DFT results

| crystal | space group | system | observed | theory | remark | result |
|---|---|---|---|---|---|---|
| alpha-PbO | P4/nmm, tetragonal | (110) in-plane biaxial strain of +3% | unstrained PbO (P4/nmm): smallest direct gap 2.84 eV (300 K, optical absorption) | rVV10 | - | computed minimum direct band gap 2.005 eV |
| indium aluminum arsenide In₂AlAs₃ | P3m1, trigonal | lattice parameters set to In₂AlP₃ values | - | DFT-LDA | - | computed minimum direct band gap 0.771 eV |
| ordered AuAlSTe₀.₅Se₀.₅ | P1, triclinic | - | - | LAK | - | computed minimum direct band gap 2.305 eV |
| ordered GaP₀.₇₅Sb₀.₂₅ | P4̄3m, cubic | - | - | GGA-PBEsol | - | computed minimum direct band gap 0.335 eV |
| SrZnO2 | R-3m | +1% biaxial strain in the (10-10) plane | SrZnO2 (Pnma): band gap 3.95 eV (nanostructure, optical absorption edge) | HSE | - | computed minimum direct band gap 4.433 eV |
| ordered In₀.₂Al₀.₈P | Imm2, orthorhombic | under +4.5% shear between [100] and [001] | - | GW (G0W0 from r2SCAN) | - | computed minimum direct band gap 2.201 eV |
| calcium cadmium oxide CaCdO₂ | P3₁21, trigonal | lattice parameters set to SrCdO₂ values | unstrained Cd0.5Ca0.5O (alloy, Fm-3m): optical gap 2.83 eV | PBEsol0+SOC | - | computed minimum direct band gap 3.399 eV |
| β-cristobalite SiO2 | I-42d | +4.5% biaxial strain in the (100) plane | unstrained SiO2 (P42/mnm): optical gap 8.75 eV (single crystal, 290 K, optical absorption threshold) | HSE | doubtful | computed minimum direct band gap 6.986 eV; strain energy per atom 19.63 meV per atom; average of the two in-plane principal stresses (tension taken as positive) 5.083 GPa |
| ordered Cd₀.₂Zn₀.₈Se₀.₂Te₀.₈ | R3m, rhombohedral | (101̄0) in-plane biaxial strain of -1.2% | - | GGA-PBEsol | - | computed minimum direct band gap 0.330 eV |
| Al4GeO8 | C2/m | -2% uniaxial strain along [100] | - | HSE | - | computed minimum direct band gap 6.039 eV |
| InGaS₂Se | Cmc2₁, orthorhombic | -2.25% strain along [010], no Poisson relaxation | - | r2SCAN+rVV10 | - | computed minimum direct band gap 1.994 eV |
| beryllium cadmium zinc sulfide BeCdZn₂S₄ | Cm, monoclinic | - | - | GGA-PBEsol | - | computed minimum direct band gap 2.046 eV |
| MgAu2F8 | C2/m | - | - | BEEF-vdW | - | computed minimum direct band gap 1.677 eV |
| ordered Na₀.₅K₀.₅In₀.₅Ga₀.₅F₃ | F4̄3m, cubic | under +4.5% shear between [001] and [110] | - | r²SCAN | - | computed minimum direct band gap 4.479 eV |
| ZnAl₂O₄ spinel | Fd3̄m, cubic | (001) in-plane biaxial strain of -1.5% | - | MN15-L | - | computed minimum direct band gap 4.891 eV |
| chalcopyrite CuGaS₂ | - | biaxially strained by +1.5% in the (001) plane, cell otherwise fixed | unstrained CuGaS2 (chalcopyrite, I-42d): band gap 2.53 eV (298 K, direct) | optB88-vdW+U | - | computed minimum direct band gap 1.224 eV |
| cesium rubidium copper antimonide Cs₃Rb₂CuSb₂ | R3̄m, rhombohedral | - | - | r2SCAN+D3(BJ)-ATM | - | computed minimum direct band gap 1.694 eV |
| rubidium magnesium copper selenide RbMgCuSe₂ | P2/c, monoclinic | lattice parameters set to KMgCuSe₂ values | - | DD-r2SCANH | - | computed minimum direct band gap 4.234 eV |
| FeS | P63/mmc | - | FeS (hexagonal troilite, P-62c): band gap 0.04 eV | HSE | doubtful | computed minimum direct band gap 1.059 eV |
| Rb2TaSCl5 | I4mm | - | - | N12 | - | computed minimum direct band gap 2.265 eV |
| ZnSiN₂ | P3m1, trigonal | under 9 GPa pressure | - | r2SCAN0 | - | computed minimum direct band gap 3.325 eV |
| GeSi2 | P-3m1 | at 0.5 GPa | - | B3PW91 | - | computed minimum direct band gap 2.400 eV |
| indium tin selenide InSnSe₃ | P3̄1m, trigonal | - | - | HSE12s | - | computed minimum direct band gap 1.354 eV |
| AlSeCl7 | P1 | - | - | mBJ | - | computed minimum direct band gap 3.545 eV |